{"compound": "Rb2Mg2S3", "space_group": "C2/m", "method": "r²SCAN", "energy of formation [eV/atom]": -1.55}
{"compound": "1T-ZrTe2", "space_group": "P-3m1", "method": "r2SCAN+rVV10", "shear modulus [GPa]": 20.5, "Young's modulus [GPa]": 49.2}
{"compound": "Hf4C3N", "space_group": "R-3m", "method": "r²SCAN", "density [g/cm³]": 12.89, "energy above competing phases [meV/atom]": 8, "cohesive energy [eV/atom]": 7.98, "states at Fermi level [per eV per atom]": 0.14}
{"compound": "K2PdF5", "space_group": "P4/mmm", "system": "double counting: following, kelvin: 600", "method": "PBEsol+DMFT at 600 K", "magnetic ions' share of the states at the poorer edge of the gap by DMFT, taken as 0 if there is no gap or a wide band sets it [%]": 70}
{"compound": "Ag2HgSiSeS3", "space_group": "P1", "system": "spin polarisation off", "method": "r²SCAN", "energy of formation [eV/atom]": -0.40}
{"compound": "GaAl7O12", "space_group": "R-3", "method": "r²SCAN", "shear modulus [GPa]": 155, "Young's modulus [GPa]": 386}
{"compound": "Hg3CdTe4", "space_group": "P-43m", "method": "HSE", "remark": "without spin-orbit coupling", "calculated band gap [eV]": 0.33}
{"compound": "Cs3NbCl8", "space_group": "P6_3mc", "method": "r2SCAN with spin-orbit coupling", "band gap with spin-orbit coupling in r2SCAN [eV]": 1.14}
{"compound": "Sc3ZnN", "space_group": "Imma", "system": "(100) face", "method": "r²SCAN", "surface energy [J/m2]": 1.75}
{"compound": "MgPtO3", "space_group": "R-3", "system": "(0001) face", "method": "r²SCAN", "surface energy [J/m2]": 0.95}
{"compound": "Ca2PF", "space_group": "Pmmn", "system": "(001) surface", "method": "r²SCAN", "surface energy [J/m2]": 0.69}
{"compound": "MgZn3O4", "space_group": "I4/mmm", "experimental value": "MgZn3O4 (alloy, P63mc): band gap = 3.83 eV (film, optical absorption)", "method": "r²SCAN", "calculated band gap [eV]": 1.98}
{"compound": "Ge2SeS", "space_group": "P2_1/m", "method": "r2SCAN+rVV10", "volume [Å³/atom]": 22.4}
{"compound": "CaMn6GaGe5", "space_group": "P-6m2", "system": "(11-20) face", "method": "r²SCAN", "surface energy [J/m2]": 1.17}
{"compound": "half-Heusler LiMgSb", "space_group": "F-43m", "method": "r2SCAN+rVV10", "bulk modulus [GPa]": 41}
{"compound": "B2 TiCo", "space_group": "Pm-3m", "system": "spin polarisation off", "experimental value": "TiCo (Pm-3m): band gap = 0 eV (a metal, no gap)", "method": "r²SCAN", "calculated band gap [eV]": 0.00}
{"compound": "Hf4AlC3", "space_group": "P6_3/mmc", "method": "the RPA on formation and cohesion (on r2SCAN's orbitals)", "cohesive energy by the RPA [eV per atom]": 7.16, "formation energy by the RPA [eV per atom]": -0.92}
{"compound": "filled skutterudite CeFe4P12", "method": "r²SCAN", "net moment [μB/atom]": 0.00}
{"compound": "RbLi2FeO3", "space_group": "Cmcm", "method": "r2SCAN+U", "net moment [μB/atom]": 0.00}
{"compound": "Rb2Mn3O4", "space_group": "C2/c", "method": "r2SCAN+U", "volume [Å³/atom]": 16.5}
{"compound": "K2NiF4-type Ca2GeO4", "space_group": "I4/mmm", "method": "HSE", "calculated band gap [eV]": 5.09}
{"compound": "Te3Se", "space_group": "C2/m", "method": "r2SCAN+rVV10", "density [g/cm³]": 6.48, "energy above competing phases [meV/atom]": 98, "cohesive energy [eV/atom]": 2.47, "states at Fermi level [per eV per atom]": 0.51}
{"compound": "lithium tetrahydroborate phase III", "method": "r²SCAN", "volume [Å³/atom]": 8.3}
{"compound": "(ClOF2)(PF6)", "space_group": "Pna2_1", "method": "r2SCAN+rVV10", "volume [Å³/atom]": 12.5}
{"compound": "LaGaTe2", "space_group": "R-3m", "method": "r2SCAN+rVV10", "density [g/cm³]": 5.68, "energy above competing phases [meV/atom]": 156, "cohesive energy [eV/atom]": 4.19}
{"compound": "Hf2Fe3Si", "space_group": "P6_3/mmc", "system": "(21-30) face", "method": "r2SCAN+rVV10", "surface energy [J/m2]": 2.96}
{"compound": "SrZn2", "space_group": "Imma", "method": "r²SCAN", "net moment [μB/atom]": 0.00}
{"compound": "Ta4NiGa", "space_group": "P4/mcc", "system": "(221) face, spin polarisation off", "method": "r²SCAN", "surface energy [J/m2]": 2.86}
{"compound": "Zn3Te2S", "space_group": "P3m1", "method": "G0W0 with spin-orbit coupling", "calculated band gap [eV]": 1.38}
{"compound": "Zn4MnSe4S", "space_group": "Imm2", "method": "HSE", "calculated least direct gap [eV]": 2.69}
{"compound": "Fe8Al3", "space_group": "R-3m", "method": "r²SCAN", "density [g/cm³]": 6.58, "energy above competing phases [meV/atom]": 25, "cohesive energy [eV/atom]": 4.55, "states at Fermi level [per eV per atom]": 0.72}
{"compound": "Li4BaAs2", "space_group": "R-3m", "method": "diffusion Monte Carlo on cohesion (with LDA's fixed nodes)", "cohesive energy by diffusion Monte Carlo [eV per atom]": 3.03}